Computed values

BaAuInAs2 (space group P3m1) by MACE-MPA-0 (machine-learned potential) (remark: without LO-TO splitting) → ω_max(Γ) 159 cm⁻¹
HfSiO4 (space group F-43m), -1% biaxial strain in the (001) plane by SevenNet-l3i5 (machine-learned potential) (remark: without LO-TO splitting) → ω_max(Γ) 1060 cm⁻¹ [experiment: unstrained HfSiO4 (I41/amd): highest zone-centre phonon 1022 cm⁻¹ (powder, Raman spectroscopy)]
ordered In0.4Ga0.6N (space group R3m, no. 160) by GFN1-xTB (tight binding) (remark: without LO-TO splitting) → ω_max(Γ) 503 cm⁻¹
ordered CdS0.5Se0.5 (space group P3m1, no. 156) by DFT (PBEsol) (remark: without LO-TO splitting) → ω_max(Γ) 264 cm⁻¹
SiS2 (space group P6222) by PET-OMAD-S+D3(BJ) (machine-learned potential) (remark: without LO-TO splitting) → ω_max(Γ) 594 cm⁻¹ [experiment: SiS2 (bulk chain structure of edge-sharing tetrahedra, Ibam): highest zone-centre phonon 630 cm⁻¹ (Raman)]
alpha-nickel monosulfide (space group P6_3/mmc, no. 194), +2.4% biaxial strain in the (0001) plane, other dimensions held by DFT (PBEsol) (remark: without LO-TO splitting) → ω_max(Γ) 268 cm⁻¹ [experiment: unstrained NiS (R3m): highest zone-centre phonon 370 cm⁻¹ (Raman)]
BAlN2 (space group P3m1) by DFT-LDA (remark: without LO-TO splitting) → ω_max(Γ) 1035 cm⁻¹
germanium-I by optB88-vdW (remark: without LO-TO splitting) → ω_max(Γ) 264 cm⁻¹ [experiment: highest zone-centre phonon 301 cm⁻¹ (diamond type, Raman scattering)]
wurtzite zinc(II) oxide (space group P6_3mc, no. 186), at 4 GPa by DFT (PBEsol) (remark: without LO-TO splitting) → ω_max(Γ) 551 cm⁻¹ [experiment: ZnO (P63mc): highest zone-centre phonon 552 cm⁻¹ (the silent B1 mode, at 10 K, by inelastic neutron scattering, on a single crystal)]
Mo1 S1 Te1, two-dimensional crystal, +2% biaxial strain in its plane by AM05 (remark: without LO-TO splitting) → ω_max(Γ) 403 cm⁻¹
ordered ZnSe0.5Te0.5 (space group P-4m2, no. 115), -1% uniaxial strain along [110] by DFT (PBE) (remark: without LO-TO splitting) → ω_max(Γ) 185 cm⁻¹
MgPbGe2N4 (space group Cm) by SevenNet-0 (machine-learned potential) (remark: without LO-TO splitting) → ω_max(Γ) 716 cm⁻¹
KLiTe (space group P4/nmm), +1% biaxial strain in the (001) plane by DFT (PBE) (remark: without LO-TO splitting) → ω_max(Γ) 320 cm⁻¹
O10 Ta3 V1 (space group Pm, no. 6), -0.75% biaxial strain in the (100) plane by DFT (PBEsol) (remark: without LO-TO splitting) → ω_max(Γ) 1006 cm⁻¹
B2 ruthenium monosilicide by DFT (PBE) (remark: without LO-TO splitting) → ω_max(Γ) 224 cm⁻¹
O5 Pb2 W1 (space group Pnma, no. 62) by PET-OMat-S (machine-learned potential) (remark: without LO-TO splitting) → ω_max(Γ) 835 cm⁻¹ [experiment: O5 Pb2 W1 (C2/m): highest zone-centre phonon 923 cm⁻¹ (powder, Raman and infrared spectroscopy)]
rocksalt aluminum nitride, +2% biaxial strain in the (111) plane by DFT (PBEsol) (remark: without LO-TO splitting) → ω_max(Γ) 424 cm⁻¹ [experiment: AlN (F-43m): highest zone-centre phonon 646 cm⁻¹ (film, infrared spectroscopic ellipsometry)]
CsCl-type ZnLa (space group Pm-3m, no. 221) by r2SCAN meta-GGA (remark: without LO-TO splitting) → ω_max(Γ) 116 cm⁻¹
SiGe9 (space group Imm2) by GFN1-xTB (tight binding) (remark: without LO-TO splitting) → ω_max(Γ) 308 cm⁻¹
tetragonal cesium superoxide, +2% biaxial strain in the (001) plane by r2SCAN meta-GGA (remark: without LO-TO splitting) → ω_max(Γ) 1208 cm⁻¹ [experiment: unstrained CsO2 (I4/mmm): highest zone-centre phonon 1134 cm⁻¹ (powder, 295 K, Raman)]
alpha-B (space group R-3m) by DFT (PBEsol) (remark: without LO-TO splitting) → ω_max(Γ) 1183 cm⁻¹
Al2S3 (space group R-3c), +3% biaxial strain in the (0001) plane by DFT (PBE) (remark: without LO-TO splitting) → ω_max(Γ) 374 cm⁻¹
Mo1 S4 Sn1 (space group P-6m2, no. 187) by MACE-MPA-0+D3(BJ) (machine-learned potential) (remark: without LO-TO splitting) → ω_max(Γ) 425 cm⁻¹
TiWO5 (space group I4mm) by MACE-MPA-0 (machine-learned potential) (remark: without LO-TO splitting) → ω_max(Γ) 919 cm⁻¹
MoZrN2 (space group P4/mmm) by PET-OMat-S (machine-learned potential) (remark: without LO-TO splitting) → ω_max(Γ) 474 cm⁻¹
Al6 Co2 Cu1 Ni3 (space group Cm, no. 8) by EAM (force field) (remark: without LO-TO splitting) → ω_max(Γ) 313 cm⁻¹
Ca1 Ge1 Mg1 Se3 (space group P-6, no. 174) by PET-OMat-S (machine-learned potential) (remark: without LO-TO splitting) → ω_max(Γ) 204 cm⁻¹
NaLaHf2O6 (space group P4/mmm) by MACE-MPA-0 (machine-learned potential) (remark: without LO-TO splitting) → ω_max(Γ) 789 cm⁻¹
Ba3Ti2PbO9 (space group Amm2) by SevenNet-l3i5 (machine-learned potential) (remark: without LO-TO splitting) → ω_max(Γ) 677 cm⁻¹
Nb1 Pb4 Sc1 (space group I422, no. 97) by PET-OMat-S (machine-learned potential) (remark: without LO-TO splitting) → ω_max(Γ) 226 cm⁻¹
cubic CsCdCl3 (space group Pm-3m), +1% biaxial strain in the (001) plane by DFT (PBEsol) (remark: without LO-TO splitting) → ω_max(Γ) 243 cm⁻¹
tetragonal strontium dicarbide, +1.5% uniaxial strain along [110] by PET-OMAD-S (machine-learned potential) (remark: without LO-TO splitting) → ω_max(Γ) 1856 cm⁻¹ [experiment: unstrained SrC2 (I4/mmm): highest zone-centre phonon 1852 cm⁻¹ (Raman)]